First-principles data

Formula & Symmetry & Case & Method & Remark & Result & measured \\
\hline
L10 NiFe & - & - & r²SCAN & - & density of states within about 0.2 eV of the Fermi level 0.605 states/eV per atom; mean Fermi velocity 5.308 10⁵ m/s; spin polarisation near the Fermi level -56.00 %; largest spin moment on one atom 2.953 μB & NiFe (alloy, Fm-3m): ordered moment 2.6 μB (for Fe, neutron diffuse scattering) \\
KGaOSe & Pmm2, no. 25 & - & r²SCAN & - & density of states within about 0.2 eV of the Fermi level 0.144 states/eV per atom & - \\
Zr3TaGa2 & P-3m1 & - & HSE & - & density of states within about 0.2 eV of the Fermi level 0.489 states/eV per atom & - \\
α-CTa2 & P-3m1, no. 164 & at a pressure of 7.5 GPa & rev-vdW-DF2 & - & density of states within about 0.2 eV of the Fermi level 0.232 states/eV per atom; mean Fermi velocity 4.649 10⁵ m/s & - \\
SnHfSSe3 & Pm & on the lattice of SnTiSSe3 & r²SCAN & - & density of states within about 0.2 eV of the Fermi level 0.127 states/eV per atom & - \\
Ag4Cu3Al & I4/mmm, no. 139 & - & GGA-PBEsol & - & density of states within about 0.2 eV of the Fermi level 0.296 states/eV per atom; shear modulus (Hill average) 37.24 GPa; Young's modulus (Hill average) 102.1 GPa; elastic constant C11 159.6 GPa; elastic constant C12 118.0 GPa; elastic constant C13 123.0 GPa & - \\
La2Pt4InSn3 & P-4m2, no. 115 & - & TASK & doubtful & density of states within about 0.2 eV of the Fermi level 0.433 states/eV per atom & - \\
WAlO4 & Cmmm, no. 65 & +0.75% axial strain in the [010] direction & HSE & - & density of states within about 0.2 eV of the Fermi level 0.056 states/eV per atom; energy relative to the unstrained cell 0.647 meV/atom; uniaxial stress, positive in tension 2.820 GPa & - \\
ZrTiTe4 & P2/m, no. 10 & +2% strain along [001], no Poisson relaxation & r2SCAN+D3(BJ) & - & density of states within about 0.2 eV of the Fermi level 0.306 states/eV per atom; energy relative to the unstrained cell 2.877 meV/atom; uniaxial stress, positive in tension 1.648 GPa & - \\
MgRuAl & Amm2, no. 38 & - & r2SCAN+D3(BJ)-ATM & - & density of states within about 0.2 eV of the Fermi level 0.344 states/eV per atom & - \\
Mn2Nb5 & I4/mmm, no. 139 & - & GGA-PBEsol & - & density of states within about 0.2 eV of the Fermi level 1.179 states/eV per atom; spin polarisation near the Fermi level 29.23 %; largest spin moment on one atom 0.811 μB & - \\
NbSeTe & - & two-dimensional structure & r²SCAN & - & density of states within about 0.2 eV of the Fermi level 1.009 states/eV per atom; mean in-plane Young's modulus of the sheet 75.87 N/m & - \\
RhPd2Pt2 & C2/m & - & PBEsol+SOC & - & density of states within about 0.2 eV of the Fermi level 1.784 states/eV per atom & - \\
La2Fe2CoPtB4 & C222, no. 21 & +1.5% axial strain in the [001] direction & r²SCAN & - & density of states within about 0.2 eV of the Fermi level 0.443 states/eV per atom; energy relative to the unstrained cell 2.779 meV/atom; uniaxial stress, positive in tension 4.272 GPa & - \\
Cs2PtF5 & P4/mmm, no. 123 & - & r2SCAN+rVV10 & - & density of states within about 0.2 eV of the Fermi level 0.061 states/eV per atom & - \\
Co3Pt5 & P4/mmm & - & PBEsol+SOC & - & density of states within about 0.2 eV of the Fermi level 1.063 states/eV per atom; largest spin moment on one atom 1.891 μB; largest orbital moment on one atom, in size 0.068 μB & - \\
Fe7Sn & I4/mmm & - & r²SCAN & - & density of states within about 0.2 eV of the Fermi level 0.513 states/eV per atom; spin polarisation near the Fermi level -31.89 %; largest spin moment on one atom 2.660 μB & - \\
Ca2PtNi3 & R-3m, no. 166 & - & GGA-PBEsol & - & density of states within about 0.2 eV of the Fermi level 0.877 states/eV per atom; shear modulus (Hill average) 53.81 GPa; Young's modulus (Hill average) 140.1 GPa; elastic constant C11 185.1 GPa; elastic constant C12 77.41 GPa; elastic constant C13 82.97 GPa & - \\
VWCN & P3m1 & +0.8% uniaxial strain along [1-100] & r²SCAN & - & density of states within about 0.2 eV of the Fermi level 0.538 states/eV per atom; energy relative to the unstrained cell 0.947 meV/atom; uniaxial stress, positive in tension 3.228 GPa & - \\
Mn3Ge & Pm-3m & +3% uniaxial strain along [001] & r²SCAN & - & density of states within about 0.2 eV of the Fermi level 0.609 states/eV per atom; mean Fermi velocity 2.868 10⁵ m/s; spin polarisation near the Fermi level -39.73 %; largest spin moment on one atom 3.113 μB & unstrained Mn3Ge (hexagonal, P63/mmc): ordered moment 2 μB (for Mn, neutron diffraction) \\
HfTi3MoC5 & R3m, no. 160 & - & OFR2 & - & density of states within about 0.2 eV of the Fermi level 0.258 states/eV per atom & - \\
CsCl-type CoSi & Pm-3m & -0.8% uniaxial strain along [001] & rSCAN & doubtful: the average over energy may be far from the value at the Fermi level itself, and can even change the other way & density of states within about 0.2 eV of the Fermi level 0.534 states/eV per atom & - \\
SnGeSi4C4 & Cm, no. 8 & at a pressure of 3 GPa & HSE & - & density of states within about 0.2 eV of the Fermi level 0.058 states/eV per atom & - \\
LaPt2Al2 & P4/nmm, no. 129 & - & r²SCAN & - & density of states within about 0.2 eV of the Fermi level 0.745 states/eV per atom & - \\
NbAu2 & P6/mmm, no. 191 & -4.5% (11-20) biaxial strain & rev-vdW-DF2 & - & density of states within about 0.2 eV of the Fermi level 0.329 states/eV per atom; energy relative to the unstrained cell 96.23 meV/atom; mean in-plane stress, positive in tension -22.29 GPa & - \\
Mg3Pd4Ga2 & P-3m1 & +2.4% biaxial strain in the (0001) plane, other dimensions held & HSE12 & doubtful & density of states within about 0.2 eV of the Fermi level 0.279 states/eV per atom; energy relative to the unstrained cell 14.38 meV/atom & - \\
MnAu2Sn & Fm-3m & - & GGA-PBEsol & - & density of states within about 0.2 eV of the Fermi level 0.314 states/eV per atom; mean Fermi velocity 7.837 10⁵ m/s; spin polarisation near the Fermi level -36.80 %; largest spin moment on one atom 3.898 μB; magnetocrystalline anisotropy (positive for an easy axis) 0.000 meV/atom; magnetocrystalline anisotropy per volume (positive for an easy axis) 0.000 MJ/m³ & - \\
ZnHgSSe & P2/m, no. 10 & - & LDA & - & density of states within about 0.2 eV of the Fermi level 0.281 states/eV per atom & - \\
La2Pd4Pt2Al & C2/m, no. 12 & +3.6% axial strain in the [001] direction & WC & - & density of states within about 0.2 eV of the Fermi level 0.379 states/eV per atom & - \\
C15 UAl2 & - & +1% axial strain in the [001] direction & HSE & - & density of states within about 0.2 eV of the Fermi level 0.330 states/eV per atom; spin polarisation near the Fermi level -18.01 %; largest spin moment on one atom 2.530 μB & - \\
BaIrGeO6 & P312, no. 149 & +2% (0001) biaxial strain & rSCAN & - & density of states within about 0.2 eV of the Fermi level 0.890 states/eV per atom; largest spin moment on one atom 0.000 μB & - \\
Sr2Mg5Si3 & P4mm, no. 99 & - & BEEF-vdW & - & density of states within about 0.2 eV of the Fermi level 0.253 states/eV per atom & - \\